Simulation summary

When CeRh₂B₂C (No. 139) is calculated with LDA, the calculated energy band gap is 0.0 eV. Experiment gives CeRh2B2C (I4/mmm) a band gap of 0 eV (a metal, no gap).
We ran PBEsol on Zr4PN2 (Cmcm) and found that its electronic density of states near the Fermi level (within about 0.4 eV) is 0.448 states/eV per atom.
We ran LAK on BSi₂As(110) surface (No. 122) (7.2 Å film) (remark: doubtful: it includes the strain energy of another functional's geometry) and found that its surface energy per unit area is 1.7 J/m2.
We ran HISS on arsenopyrite-type rhodium diphosphide(100) surface (No. 14) (15.8 Å film) (remark: doubtful: it includes the strain energy of another functional's geometry) and found that its surface energy per unit area is 1.4 J/m2.
We ran PET-OMat-S (machine-learned potential) on AgCu₂Al(100) surface (No. 59) (4.3 Å film) and found that its surface energy per unit area is 1.1 J/m2.
When a sheet of Sn₃CuO₄ (No. 38) (2 layers) is calculated with r2SCAN+rVV10 (remark: doubtful), the work function Φ is 4.8 eV.
We ran PBEsol on Cd₂ZnS₂Te(010) surface (No. 8) (8.3 Å film) and found that its calculated energy band gap is 1.7 eV.
We ran PBEsol on ScGeTe(100) surface (No. 129) (13.4 Å film) and found that its surface energy per unit area is 1.1 J/m2.
When Ga3AlN4 (I-42m) is calculated with HSE06, the calculated largest gap near EF is 3.640 eV and the calculated energy gap between occupied and unoccupied states is 3.640 eV. When Ga3AlN4 (alloy, P63mc) is measured, the band gap is 3.95 eV (film, 106 nm, 300 K, spectroscopic ellipsometry).
We ran PBEsol on the (10-10) surface of Sc6WSb2 (P-62m) (19.6 Å film) and found that its work function Φ is 3.2 eV.
We ran PBEsol on neutral interstitial Lu (Luᵢ) in Fr₃LuF₆ (No. 87) (30-atom cell) and found that its largest displacement of a host atom is 1.304 Å.
We ran AM05 on Ba₃SrNb₂O₉ (No. 164) and found that its calculated largest gap near EF is 2.938 eV and its calculated energy gap between occupied and unoccupied states is 2.938 eV.
When Ta replacing W (Ta_{W}) in inverse trirutile WV₂O₆ (1 in 4) is calculated with PBEsol, the electronic density of states near the Fermi level (within about 0.4 eV) is 0.539 states/eV per atom, the spin polarization P close to the Fermi level is 60.02 %, the net μ_spin per cell is 14.28 μB and the maximum site-projected spin moment is 1.308 μB.
We ran r2SCAN on NaMg2InSe4 (I-42m) (remark: doubtful) and found that its mh* (harmonic average over directions) is 0.647 mₑ.
We ran r2SCAN on the (001) surface of YAuSi (Pnma) (7.7 Å film) and found that its work function Φ is 3.0 eV.
When SrCaRuCuZn₆ (No. 8) is calculated with PET-OMat-S (machine-learned potential), the volume per atom is 21 Å3/atom.
We ran r2SCAN on TiFeH (No. 51) (remark: doubtful: the cells may be in different spin or electronic states, so their differences needn't come from the stated change) and found that its volume per atom is 9 Å3/atom.
We ran SG4 on a neutral C interstitial in ZrCuAl2 (P4/mmm) (32-atom cell, from the pure elements) (remark: doubtful: it includes the strain energy of another functional's geometry) and found that its E_form is 0.7 eV.
We ran vdW-DF3-opt2 on Cd replacing Al (Cd_{Al}) in MoSi2-type Cr₂Al (1 in 9) and found that its electronic density of states near the Fermi level (within about 0.4 eV) is 0.788 states/eV per atom.
When Si replacing Sb (Si_{Sb}) (site 2 of 2) in La₄Sb₃Bi (No. 139) (1 in 12) is calculated with r2SCAN+SOC, the electronic density of states near the Fermi level (within about 0.4 eV) is 0.295 states/eV per atom.
When a neutral Mg interstitial in Mg2Zr4CN (P-3m1) (32-atom cell, from the pure elements) is calculated with PET-OMAD-S (machine-learned potential), the E_form is 1.8 eV.
We ran PET-OMat-S+D3(BJ) (machine-learned potential) on GaS (gallium monosulfide) (No. 63) and found that its volume per atom is 21 Å3/atom. Experiment gives GaS (P63/mmc) a volume of 21.57 Å³/atom (diffraction).
We ran SevenNet-l3i5 (machine-learned potential) on the (10-10) surface of Sc3RhCu2 (P-3m1) (7.8 Å film) and found that its surface energy per unit area is 1.1 J/m2.
When BaCu₂Si(100) surface (No. 59) (12.5 Å film) is calculated with HSE06 (remark: doubtful: it includes the strain energy of another functional's geometry), the surface energy per unit area is 0.8 J/m2.
When a (001) film of Ta5Mo2 (about 14 Å thick ({310} on the underlying cubic axes), with Hf for the outermost Ta) is calculated with r2SCAN, the electronic density of states near the Fermi level (within about 0.2 eV) is 0.986 states/eV per atom.
We ran LDA on EuTl₃(111) surface (No. 221) (8.2 Å film) and found that its magnetization M is 1.8 μB/atom.
When Lu₂Au₂Sn(101) surface (No. 136) (10.5 Å film) is calculated with PBEsol (remark: doubtful: this method may have relaxed the cell to another structure than the given one), the surface energy per unit area is 1.2 J/m2.
We ran rev-vdW-DF2 on Zn replacing In (Zn_{In}) (next to 1 In and 3 S) in In₂Ga₂SSe₃ (No. 156) (1 in 8) (remark: doubtful) and found that its ΔE_sub is 0.4 eV.
When Co replacing Cu (Co_{Cu}) (site 2 of 2) in Cu₃SiTe₄ (No. 121) (1 in 12) is calculated with LDA, the electronic density of states near the Fermi level (within about 0.4 eV) is 0.460 states/eV per atom, the spin polarization P close to the Fermi level is -6.88 %, the net μ_spin per cell is 2.282 μB and the maximum site-projected spin moment is 1.755 μB.
We ran PBEsol on vanadium replacing W (next to 5 S and 1 Te) in a sheet of ordered WS₁.₅Te₀.₅ (1 in 12) and found that its ΔE_sub is 0.0 eV.
We ran HSE06 on a neutral Se-on-S antisite (site 1 of 6) in Cd4Hg3S6Se (R3m) (42-atom cell) and found that its calculated energy gap between occupied and unoccupied states is 0.661 eV.
We ran mBJ on Ti replacing Mo (Ti_{Mo}) (site 1 of 2) in β-magnesium molybdate (No. 12) (1 in 4) and found that its net μ_spin per cell is 2 μB and its maximum site-projected spin moment is 0.779 μB.